First-principles data

compound	symmetry	case	experimental value	method	cell volume per atom [Å3/atom]
dyscrasite (Ag$_3$Sb)	Pmm2	-	volume = 18.69 Å³/atom (diffraction)	DFT (LDA)	18.6
HgO$_3$Si	C2/m	-	-	DFT-PBE	12.2
CoNiRu$_2$Si$_8$	Cm	-2% uniaxial strain along [001]	-	DFT-r2SCAN	13.5
GaIn$_4$PSb$_4$	Cm	+1% biaxial strain in the (010) plane	-	DFT-r2SCAN	32.3
O$_6$SnWYb	P4mm	-	-	PET-OMat-S (machine-learned potential)	14.0
AlF3	Pm-3m	+1% biaxial strain in the (001) plane	unstrained AlF3 (R-3c): volume = 10.90 Å³/atom (diffraction)	DFT-PBEsol	11.9
monoclinic AlGaIn2S6	Cm, monoclinic	+3% biaxial strain in the (010) plane	-	DFT-PBEsol	22.9
BeCdHgSe$_3$	P3m1	-	-	DFT-PBEsol	24.4